Calculated properties

Within MACE-MPA-0 (machine-learned potential), CoFe<sub>2</sub>Ni (P4/mmm) is found to have a volume of 11.5 Å³ per atom. Within MACE-MPA-0 (machine-learned potential), ordered LiTa<sub>0.5</sub>Nb<sub>0.5</sub>O<sub>3</sub> (R3) (2/2 SL) is found to have a volume of 11.0 Å³ per atom. CoCu<sub>2</sub>Ni (P2/m) (1/1 SL) was studied in EAM (force field), where its volume equals 11.5 Å³ per atom. Within PET-OMAD-S (machine-learned potential), Al<sub>3</sub>As<sub>2</sub>Sb (P3m1) is found to have a volume of 24.9 Å³ per atom. Within MACE-MPA-0 (machine-learned potential), CdSO4 (Cmcm) is found to have a volume of 13.9 Å³ per atom. Experimentally, CdSO4 (Pmn21) has a volume of 12.12 Å³/atom (diffraction). Within DFT (PBE), rock salt hafnium nitride (Fm-3m) is found to have a volume of 11.7 Å³ per atom. Measurements on it find a volume of 11.53 Å³/atom (diffraction). ordered Cd<sub>0.75</sub>Zn<sub>0.25</sub>S<sub>0.5</sub>Se<sub>0.5</sub> (Pm) was studied in WC, where its volume equals 25.4 Å³ per atom. ordered InAl<sub>0.5</sub>Ga<sub>0.5</sub>O<sub>3</sub> (P-6m2) (1/1 SL) was studied in SevenNet-l3i5+D3(BJ) (machine-learned potential), where its volume equals 11.4 Å³ per atom.